Q: What does DFT (LDA) give for 3C-SiC (space group F-43m)?
A: The V/N is 10.1 A^3/atom.
Experiment gives it a volume of 10.35 Å³/atom (diffraction).